Crystal, Space group, System, Method, Remark, Result, measured
cubic perovskite LaAlO₃, -, -, r2SCAN meta-GGA, -, volume per atom 10.8 Å^3/atom, volume 11.11 Å³/atom (diffraction)
InAs, -, "(110) film, about 9 Å thick, with N for the outermost As", r²SCAN+D4, -, ionization potential 4.93 eV, -
rock-salt YSe, "Fm-3m, cubic", "(001)-oriented surface, 17.1 Å film", DFT (PBE), doubtful: it includes the strain energy of another functional's geometry, surface formation energy 0.39 J/m², -
Al3Ag, Pm-3m, "neutral Ag vacancy, 32-atom cell, Al-rich", DFT (PBE), -, defect formation enthalpy ΔHf 0.58 eV, -
ordered Hf₀.₂₅Zr₀.₇₅N, "Pm-3m, cubic", -, PET-OMat-S (machine-learned potential), -, Hill-averaged shear modulus GH 131.0 GPa; VRH Young's modulus 333.2 GPa; maximum phonon frequency at Γ (simulation cell) 474.2 1/cm; mixing enthalpy with respect to Fm-3m ZrN and Fm-3m HfN 0.959 meV atom⁻¹; Poisson's ratio (Hill) 0.272; longitudinal acoustic velocity (polycrystalline average) 6.899 km s⁻¹, -
SiGe, Pmma, -, r2SCAN meta-GGA, -, volume per atom 21.4 Å^3/atom, -
aurostibite (AuSb₂), -, "Zn on the Au site (Zn_Au), 25% Zn", PBE+D3(BJ), -, density of states N(E) averaged over approximately EF ± 0.4 eV 0.389 states/eV per atom, -
SnGeSeTe, R3m, -, HSE06 hybrid DFT, -, computed lowest direct bandgap 0.345 eV, -
Pt1 Te2, -, "Bi on the Pt site (Bi_Pt) in a sheet, 1 in 12", HSE06 hybrid DFT, -, computed largest Eg near the Fermi energy 0.740 eV; computed HOMO-LUMO energy gap ΔEHL 0.329 eV; net μ_spin per cell 1 μB; largest on-site spin moment 0.089 μB, -
Co1 Cu1 Sn2, "P-3m1, trigonal", "(11-20)-oriented surface, 8.0 Å film", DFT-LDA, -, computed band gap 0.00 eV, -
Al3 La3 N2 O6, "Cm, monoclinic", "neutral Al-site vacancy (V_Al) (4-fold site), 28-atom cell, from the pure elements", r2SCAN meta-GGA, doubtful: it includes the strain energy of another functional's geometry, defect formation enthalpy ΔHf 8.61 eV, -
Mo1 S4 Ta1, -, 2D form, DFT (PBEsol), -, density of states N(E) averaged over approximately EF ± 0.4 eV 0.461 states/eV per atom, -
RuGeO4, Cmmm, "(010) surface, 9.5 Å film", DFT (PBEsol), -, surface formation energy 1.51 J/m², -
C1 Ge1 Si2, "P-4m2, tetragonal", -, PET-OMAD-S (machine-learned potential), doubtful: the cell and its end members may not have kept one structure, mixing enthalpy with respect to F-43m SiGe and F-43m SiC 369.3 meV atom⁻¹, -
Ga3 Hf5, "P6₃/mcm, hexagonal", -, DFT (PBE), -, a-axis length 8.024 angstrom; c-axis lattice parameter 5.713 angstrom, "a = 7.962, c = 5.677 Å (diffraction)"
Ca4SiI2Br2, P-42m, -, DFT (PBEsol), -, CBM effective mass 0.21 m0, -
ordered Zr₀.₅Ti₀.₅N, "P-6m2, hexagonal", "Hf on the Ti site (Hf_Ti), 25% Hf", DFT (PBEsol), -, a-axis length 3.072 angstrom; c-axis lattice parameter 5.303 angstrom; ⟨d⟩ from the doped site to its 6 NNs 2.206 angstrom; relative change in volume per atom 2.663 %, -
Cu1 Ir1 Ni1 Ru1, "Pmm2, orthorhombic", "(110)-oriented surface, 6.5 Å film", DFT (PBE), -, average nearest-neighbor distance ⟨dNN⟩ 2.548 angstrom; film thickness t from the outermost nuclear positions 4.462 angstrom; smallest interatomic separation 2.526 angstrom, -
Al1 Cu2 Ni1, "F-43m, cubic", -, r2SCAN meta-GGA, -, volume per atom 11.7 Å^3/atom, -
Cl1 Hf2 P1 S2, "Pm, monoclinic", "2D form, 1 layer", PBE+D3(BJ), doubtful, ionization potential 5.37 eV, -
Li1 Mg2, "P6₃/mmc, hexagonal", "(0001)-oriented surface, 22.7 Å film", PBE+D3(BJ), -, workfunction 3.88 eV, -
Ga1 In3 Se2 Te2, "P3m1, trigonal", "As on the Te site (As_Te) (site 1 of 2), 1 in 8", PBE+D3(BJ), -, a-axis length 4.112 angstrom; c-axis lattice parameter 16.78 angstrom; ⟨d⟩ from the doped site to its 3 NNs 2.613 angstrom; relative change in volume per atom -1.939 %, -
FeB-type TiSi, -, "(001)-oriented surface, 7.4 Å film", DFT (PBEsol), -, density of states N(E) averaged over approximately EF ± 0.2 eV 1.048 states/eV per atom, -
SrCu2O3, Cmmm, "neutral Sr vacancy, 36-atom cell, from the pure elements", WC, doubtful: it includes the strain energy of another functional's geometry, defect formation enthalpy ΔHf 7.00 eV, -